{"formula": "Ba2Sc2(B2O5)(BO3)2", "sg": "P-1", "xc": "r2SCAN", "net magnetic moment [μB/atom]": 0.00}
{"formula": "PbSb2O6-type strontium metaantimonate", "xc": "HSE06 with spin-orbit coupling where it matters, over all directions", "mean electron effective mass [m_e]": 0.42}
{"formula": "monoclinic vanadium pentoxide (V2O5)", "sg": "C2, monoclinic", "xc": "HSE06", "theoretical least direct gap [eV]": 2.49, "lab value": "V2O5 (Pmmn): smallest direct gap 2.3 eV (powder, diffuse reflectance)"}
{"formula": "monoclinic Pb2Si2O7", "sg": "C2, monoclinic", "xc": "HSE06", "theoretical band gap [eV]": 2.13}
{"formula": "rhombohedral CsScSe2", "sg": "R-3m, rhombohedral", "xc": "HSE06", "theoretical least direct gap [eV]": 2.93, "theoretical band gap with spin-orbit coupling [eV]": 2.01}
{"formula": "cubic BaPdGe(201) surface", "sg": "P213, cubic", "xc": "r2SCAN", "work function [eV]": 3.19}
{"formula": "orthorhombic SmZrO2N", "sg": "Pmn21, orthorhombic", "xc": "r2SCAN", "volume [Å³/atom]": 13.5}
{"formula": "hexagonal Ta2Nb2SnC2", "sg": "P63/mmc, hexagonal", "case": "no spin", "xc": "r2SCAN", "volume [Å³/atom]": 14.9}
{"formula": "rhombohedral Hf3ZrC3N", "sg": "R3m, rhombohedral", "xc": "r2SCAN", "theoretical band gap [eV]": 0.00}
{"formula": "tetragonal Zn2SiSe4(102) surface", "sg": "I-4, tetragonal", "xc": "r²SCAN+rVV10", "surface energy [J/m2]": 0.69}
{"formula": "cubic Gd4Si3O12", "sg": "I-43d, cubic", "xc": "HSE06", "formation energy [eV/atom]": -3.30}
{"formula": "rhombohedral LiYO2", "sg": "R-3m, rhombohedral", "xc": "GW (G0W0 from r²SCAN)", "theoretical band gap [eV]": 5.59}
{"formula": "monoclinic NbMoO4", "sg": "P21, monoclinic", "xc": "r2SCAN", "theoretical band gap [eV]": 0.33}
{"formula": "rhombohedral Cs2SnGeBr6(01-12) surface", "sg": "R3, rhombohedral", "xc": "r²SCAN+rVV10", "surface energy [J/m2]": 0.21}
{"formula": "orthorhombic Ba3Si4Te", "sg": "Pnma, orthorhombic", "case": "V_Te^0", "xc": "r2SCAN", "change of the net moment by a vacancy [μB]": 0.00}
{"formula": "rhombohedral Cs2Ba3Ag18", "sg": "R-3m, rhombohedral", "xc": "r²SCAN+rVV10", "volume [Å³/atom]": 25.3}